HSE06@PBE gives Cd2F6Zn in Immm, No. 71 (at 3 gigapascals) a calculated Eg (direct) of 5.333 eV. PW91 predicts that Nowotny–Juza lithium zinc phosphide (+1% [001] uniaxial strain) has a calculated Eg (direct) of 1.684 eV. rev-vdW-DF2 predicts that O3-NaScO2 in R-3m (+1.5% biaxial strain in the (0001) plane) has a calculated Eg (direct) of 4.654 eV. HSE03 gives monoclinic zirconia in P21/c, No. 14 a calculated Eg (direct) of 5.011 eV. As measured, it has a smallest direct gap of 5.3 eV (monoclinic, electron energy loss spectroscopy). GLLB-SC gives ordered In0.5Ga0.5N in Cm, No. 8 (+1.6% [100] uniaxial strain) a calculated Eg (direct) of 0.956 eV. Experimentally, In0.5Ga0.5N (alloy, wurtzite, P63mc) has a band gap of 1.75 eV (film, 295 K, optical absorption). PBEsol0 gives K2RbBiBr6 in Fm-3m a calculated Eg (direct) of 4.895 eV. GW (G0W0 from PBE) gives ILiNiO6 in P312, No. 149 a calculated Eg (direct) of 2.480 eV. DFT-HSE06 gives AlAsIn2P2 in P3m1, No. 156 a calculated Eg (direct) of 1.365 eV. DFT-r2SCAN gives boron subphosphide in R-3m, No. 166 (uniaxial ε_[0001] = +1%, ε⊥ = 0) a calculated Eg (direct) of 2.755 eV. DFT (LDA) gives ordered Ga0.5InAl0.5O3 in R3, No. 146 a calculated Eg (direct) of 2.303 eV. PBE+D3 gives AlB3N4 in Imm2 a calculated Eg (direct) of 3.110 eV. HSE06@PBE predicts that BeS4Zn3 in P3m1, No. 156 has a calculated Eg (direct) of 3.893 eV. HSE06@PBE gives SnSiC2 in P-4m2 (-0.5% biaxial strain in the (100) plane) a calculated Eg (direct) of 2.847 eV. DFT-PBE predicts that I2KTl in P-3m1, No. 164 has a calculated Eg (direct) of 2.971 eV. DFT-r2SCAN gives monoclinic gallium oxide a calculated Eg (direct) of 2.982 eV. As measured, it has a smallest direct gap of 4.76 eV (β, monoclinic). WC gives ordered Mg0.5Cd0.5S0.5Se0.5 in P3m1, No. 156 ((10-10) biaxial strain, ε = +2.4%) a calculated Eg (direct) of 1.004 eV.